CdGeP<sub>2</sub> chalcopyrite, under biaxial strain of +4.5% in the (001) plane, other dimensions fixed / DFT-HSE06 / calculated direct band gap 1.039 eV / energy relative to the unstrained structure 42.37 meV per atom / mean in-plane stress (negative in compression) 6.174 GPa [experiment: unstrained CdGeP2 (I-42d): band gap = 1.72 eV]